Computed values

## CdGePAs (space group Cc), silver-on-cadmium substitution, 25% Ag
TASK results
calculated widest gap near the Fermi level: 1.048 eV
calculated gap between filled and empty levels: 0.000 eV

## ordered Mg0.5Hg0.5Se (space group Pna21), gold-on-magnesium substitution, 1 in 8
HSE06 hybrid DFT results
calculated widest gap near the Fermi level: 1.058 eV
calculated gap between filled and empty levels: 0.000 eV

## CdB2GeO6 (space group R-3), In substituting for B, 1 in 8
DD-PBE0 results
calculated widest gap near the Fermi level: 5.692 eV
calculated gap between filled and empty levels: 5.692 eV

## ordered In0.25Al0.75P (space group R3m)
HISS results
calculated widest gap near the Fermi level: 2.127 eV
calculated gap between filled and empty levels: 2.127 eV

## orthorhombic perovskite ZnGeO3, boron-on-zinc substitution, 1 in 8
r2SCAN meta-GGA results
calculated widest gap near the Fermi level: 2.346 eV
calculated gap between filled and empty levels: 0.000 eV

## Pb2CdSSe2 (space group Imm2), neutral lead vacancy (site 1 of 2), 30-atom cell
DFT-LDA results
calculated widest gap near the Fermi level: 0.601 eV
calculated gap between filled and empty levels: 0.000 eV

## Ga2Al2PAs3 (space group Pmm2)
DFT-LDA results
calculated widest gap near the Fermi level: 1.069 eV
calculated gap between filled and empty levels: 1.069 eV

## In5Al2PAs6 (space group Imm2)
B3LYP results
calculated widest gap near the Fermi level: 1.213 eV
calculated gap between filled and empty levels: 1.213 eV

## KScS2 (space group R-3m), arsenic-on-sulfur substitution, 1 in 14
HSE06 hybrid DFT results
calculated widest gap near the Fermi level: 1.528 eV
calculated gap between filled and empty levels: 0.513 eV
net spin moment of the cell: 1 μB
largest spin moment on one atom: 0.319 μB

## CaAlAsO (space group P63mc), neutral aluminum self-interstitial, 32-atom cell
DFT-LDA results
calculated widest gap near the Fermi level: 1.221 eV
calculated gap between filled and empty levels: 0.000 eV

## AgNCO (space group Cmcm), Zn substituting for Ag, 25% Zn
HSE06+D3(BJ) results
calculated widest gap near the Fermi level: 2.143 eV
calculated gap between filled and empty levels: 0.000 eV
experiment: undoped AgNCO (Cmcm): optical gap 4.0 eV (optical)

## Rb2VF2Cl4 (space group C2/m), O substituting for Cl (site 1 of 2), 1 in 16
DFT (PBEsol) results
remark: doubtful
calculated widest gap near the Fermi level: 0.795 eV